1. C4 Si3 W1 in #38: r2SCAN wavenumber of the lowest-lying optical phonon at the Brillouin zone centre (negative if imaginary) 142.4 cm⁻¹
2. Al1 Mg1 Zn1 in #107: SCAN formation enthalpy -0.04 eV/atom
3. delafossite PdCoO2 in R-3m, +1.2% shear strain between [11-20] and [1-100]: HSE06 calculated VBM–CBM gap 0.00 eV [measured: unstrained PdCoO2 (delafossite, R-3m): band gap = 0 eV (metallic, no gap)]
4. CsYS2 in R-3m: r²SCAN+rVV10 calculated lowest direct bandgap 3.026 eV
5. Al1 Ga2 N2 P1 in #8: PBEsol (remark: doubtful: the gap is so narrow that the bands may be inverted) hole effective mass (harmonic mean over directions) 0.385 mₑ
6. TiSn2Se6 in C2/m, -1.2% uniaxial strain along [010]: r²SCAN+D3(BJ) (remark: without LO-TO splitting) highest optical phonon frequency at Γ 275 cm⁻¹
7. ordered Mg$_{0.75}$Zn$_{0.25}$O in #156: HSE06 calculated VBM–CBM gap 3.74 eV
8. ordered In$_{0.25}$Ga$_{0.5}$Al$_{0.25}$P in #82: r2SCAN bulk modulus K 84 GPa
9. Cu1 Ga6 Ti3 Zn2 in #12: PET-OMat-S (machine-learned potential) V/N 15.1 A^3/atom
10. Ag1 Al2 Li1 Se3 Te1 in #8: PET-OMat-S (machine-learned potential) bulk modulus K 42 GPa
11. As1 Mn1 Sr1 in #129: rVV10 (remark: not the ground state; without LO-TO splitting) highest optical phonon frequency at Γ 259 cm⁻¹
12. Al1 As4 B1 Ga1 In1 in #6: PBEsol (remark: doubtful: the gap is so narrow that the bands may be inverted) effective mass of electrons 0.20 mₑ
13. Ag2 S2 Se2 Si1 Zn1 in #42: SCAN effective mass of electrons 0.17 mₑ
14. Ca2Zn3Se3TeS in Cm: PET-OMat-S (machine-learned potential) formation enthalpy -1.06 eV/atom
15. In4AlP4As in I-4m2: r2SCAN lattice parameter along the a axis 4.138 Å, c-axis length 29.32 Å, ρ 4.531 g/cm^3, average nearest-neighbor distance 2.517 Å
16. Cu5 Ni1 Pt2 in #139: EAM (force field) bulk modulus K 172 GPa